Computed values

In the lab, ZrMo2O8 (C2/c) shows a = 11.433, b = 7.935, c = 7.46 Å (single crystal, single-crystal diffraction, on the paper's own axes) and a density of 4.771 g/cm³ (monoclinic, powder, X-ray density, X-ray diffraction). PBE gives ZrMo2O8 (space group C2/c) a lattice constant a of 11.50 Å, a lattice constant b of 8.088 Å, a unit cell dimension c of 7.573 Å, a crystallographic density Dx of 4.594 g/cm3, an average nearest-neighbor distance ⟨dNN⟩ of 1.842 Å and a ∠(a, c) of the conventional cell of 122.4 degrees.